DFT results

With HSEsol, we obtain for fluorite CdF2 a computed E_gap of 5.14 eV. When it is measured, the band gap is 8.0 eV (cubic fluorite). With r2SCAN+rVV10, we obtain for tetragonal TlSe in I4/mcm a ΔEf of -0.37 eV atom⁻¹. When it is measured, the formation enthalpy is -61.1 kJ/mol (tetragonal, 298 K). With HSEsol, we obtain for chalcopyrite MgSiP2 in I-42d an atomic volume of 20.5 Å^3/atom. Experiment gives it a volume of 20.65 Å³/atom (diffraction). With G0W0@r2SCAN, plus r2SCAN's shift by spin-orbit coupling, we obtain for marcasite-type OsP2 in Pnnm (on the r2SCAN structure) a computed minimum vertical gap between the valence and conduction bands of 1.36 eV. With LDA, we obtain for orthorhombic Cs2CrO4 in Pnma an atomic volume of 19.2 Å^3/atom. Experiment gives it a volume of 20.71 Å³/atom (diffraction). With HSE, we obtain for orthorhombic Ba2YInSe5 in Cmc21 a ΔEf of -1.86 eV atom⁻¹. With HSE06+D3, we obtain for D022 VPt3 in I4/mmm an atomic volume of 14.2 Å^3/atom. In the lab, it shows a volume of 14.58 Å³/atom (diffraction). With r2SCAN+D4, we obtain for β-SiC a lattice parameter a of 4.347 Å. In experiments on it, a = 4.36 Å (3C, 300 K).